compound & space group & case & functional & result & experiment \\
\hline
Li7Sn2 & Cmmm & neutral Sn vacancy (V_Sn) (next to 14 Li), 36-atom simulation cell & DFT (PBEsol) & avg. 1NN radial relaxation around the defect (+ outward, − inward) 0.088 angstrom; greatest distance moved by any host atom 0.346 angstrom & - \\
diamond-cubic Ge & Fd-3m & - & PET-OMat-S (machine-learned potential) & V/N 24.0 Å³ per atom & volume = 22.63 Å³/atom (298 K, diffraction) \\
AuCuSn2(001) surface & Pnnm & 6.4 Å slab & SevenNet-l3i5 (machine-learned potential) & E_surf 0.56 J/m2 & - \\
Ga2Al2PNSb2 & P2 & - & DFT (PBEsol) & polycrystalline transverse sound velocity 2.176 km s⁻¹; Debye temperature from elastic constants 264.4 K & - \\